{"compound": "Pd4Ru2Sc3Zr3", "space_group": "I4/mmm", "system": "ε_biax = -0.8% in the (110) plane", "method": "HSE06 hybrid DFT", "volume per atom [Å^3/atom]": 18}
{"compound": "xenotime YPO4", "space_group": "I41/amd", "lab value": "volume = 11.87 Å³/atom (diffraction)", "method": "r²SCAN+rVV10", "volume per atom [Å^3/atom]": 12}